Calculated properties

According to r²SCAN+rVV10, K<sub>3</sub>Al<sub>12</sub>O<sub>4</sub>N<sub>10</sub> in P-42m has a total magnetic moment per atom of 0.00 μB per atom.

Measurements on GaSb0.5As0.5 (alloy, F-43m) find a band gap of 0.81 eV. At the DFT-HSE06 level, ordered GaSb<sub>0.5</sub>As<sub>0.5</sub> in Pmc2<sub>1</sub> shows a theoretical band gap E<sub>g</sub> of 0.64 eV.

According to band alignment in G0W0 (on r²SCAN's bands), Pt<sub>4</sub>Br<sub>7</sub>F<sub>9</sub>(010) surface in P2 (remark: from the mean of two unlike faces) has a G0W0 ionization potential of 9.06 eV and a depth of the G0W0 conduction band minimum below the vacuum level at the most stable surface of 6.42 eV.

At the DFT-r2SCAN level, Ti<sub>3</sub>Tc<sub>3</sub>Co in Cmcm shows a total magnetic moment per atom of 0.00 μB per atom.

When EuBr2 (tetragonal, P4/n) is measured, the formation enthalpy is -2.57 eV/atom. At the r²SCAN+rVV10 level, EuBr2 in Pa-3 shows a formation energy of -2.26 eV atom⁻¹.

According to DFT-r2SCAN, Y<sub>2</sub>HfN<sub>3</sub>(010) surface in Immm has a γ<sub>surf</sub> of 1.25 J/m^2.

At the r²SCAN+rVV10 level, BaAg<sub>2</sub>SiSe<sub>3</sub>S(010) surface in Cm shows a γ<sub>surf</sub> of 0.63 J/m^2.

At the DFT-r2SCAN level, Be<sub>50</sub>C<sub>19</sub>N<sub>8</sub> in P-31m shows a formation energy of -0.48 eV atom⁻¹.

According to DFT-r2SCAN, Zr<sub>4</sub>Al<sub>3</sub>Pb<sub>2</sub>C<sub>5</sub> in R3m (remark: the magnetic order is undecided) has a total magnetic moment per atom of 0.00 μB per atom.

At the r²SCAN+rVV10 level, LiBiSe2 in R-3m shows a mass density of 6.50 g/cm^3, an E<sub>compound</sub> − E<sub>competing</sub> phases of -23 meV atom⁻¹ and an E<sub>coh</sub> of 3.21 eV atom⁻¹.

According to DFT-HSE06, ordered Ge<sub>0.0625</sub>Si<sub>0.9375</sub>C in P3m1 has a theoretical band gap E<sub>g</sub> of 3.10 eV.

According to DFT-HSE06, Cu<sub>2</sub>O<sub>3</sub> (dicopper trioxide) in R-3c has a formation energy of -0.25 eV atom⁻¹.

In the lab, MoO3 (P21/c) shows a volume of 13.18 Å³/atom (diffraction). At the r²SCAN+U level, beta′-molybdenum(VI) oxide shows a cell volume per atom of 13.4 A^3/atom.

In experiments on Ni3V2O8 (Cmce), the volume is 10.70 Å³/atom (diffraction). According to DFT-HSE06, Ni<sub>3</sub>V<sub>2</sub>O<sub>8</sub> (nickel orthovanadate) in P4<sub>3</sub>32 has a cell volume per atom of 10.7 A^3/atom.

According to DFT-PBEsol, WPt in P4/mmm has a formation energy of -0.20 eV atom⁻¹.

At the r²SCAN+U+rVV10 level, Cu<sub>3</sub>O<sub>4</sub> in C2/m shows an elastic shear modulus of 35 GPa and an elastic modulus of 97 GPa.

According to DFT-r2SCAN, Sc<sub>4</sub>Ti<sub>3</sub>WN<sub>8</sub> in Pmmn has an incompressibility of 268 GPa.

According to r²SCAN+D4, YC7 in C2/m has a total magnetic moment per atom of 0.00 μB per atom.

According to r²SCAN+rVV10, Mg<sub>4</sub>Cd<sub>4</sub>O(O<sub>2</sub>)F<sub>12</sub>(0001) surface in R3m (alternate slab termination) (remark: perhaps lowered by a distortion) has a γ<sub>surf</sub> of 0.92 J/m^2.

According to DFT-r2SCAN, NaSiBO4 in Cc has an elastic shear modulus of 71 GPa and an elastic modulus of 169 GPa.

At the DFT-r2SCAN level, Hf2Zr7InC8Sb in P3m1 shows a cell volume per atom of 14.7 A^3/atom.

According to r²SCAN+rVV10, NiSc<sub>2</sub>RuTe<sub>2</sub>(110) surface in I-42d has an ionisation potential from a semi-local functional of 3.53 eV and an electron affinity (semilocal DFT) of 3.07 eV.

In the lab, LiBr (Fm-3m) shows a band gap of 7.95 eV (NaCl structure). At the DFT-HSE06 level, rock-salt LiBr in Fm-3m shows a theoretical band gap E<sub>g</sub> of 6.31 eV.

At the DFT-PBEsol level, the (211) surface of Ca3AuN in Pm-3m shows a γ<sub>surf</sub> of 0.85 J/m^2.

At the DFT-r2SCAN level, CaNi<sub>4</sub>Sb<sub>2</sub> in I4/mcm shows an elastic shear modulus of 34 GPa and an elastic modulus of 95 GPa.

At the DFT-HSE06 level, LaPaO<sub>4</sub> in R-3m shows a theoretical E<sub>g</sub> (direct) of 5.19 eV.

According to DFT-r2SCAN, NiPt<sub>2</sub> in R-3m has an incompressibility of 232 GPa.

Experimentally, YScO3 (perovskite, Pnma) has a density of 4.931 g/cm³ (from unit-cell volume). According to DFT-r2SCAN, YScO<sub>3</sub> (yttrium scandate) in P6<sub>3</sub>cm has a mass density of 4.52 g/cm^3, an E<sub>compound</sub> − E<sub>competing</sub> phases of 24 meV atom⁻¹ and an E<sub>coh</sub> of 7.18 eV atom⁻¹.

At the DFT-r2SCAN level, Mg<sub>2</sub>Ta<sub>5</sub>C<sub>6</sub> in R-3m shows a mass density of 10.83 g/cm^3, an E<sub>compound</sub> − E<sub>competing</sub> phases of 45 meV atom⁻¹, an E<sub>coh</sub> of 7.32 eV atom⁻¹ and a N(E<sub>F</sub>) of 0.21 per eV per atom.

At the DFT-r2SCAN level, GaV<sub>3</sub>O<sub>9</sub> in C2/c shows a formation energy of -2.40 eV atom⁻¹.

According to DFT-HSE06, RaSi<sub>5</sub>PN<sub>9</sub> in Cm has a theoretical band gap E<sub>g</sub> of 5.32 eV.

At the DFT-r2SCAN level, KBa3Ir6O19 in R3 shows an elastic shear modulus of 47 GPa and an elastic modulus of 124 GPa.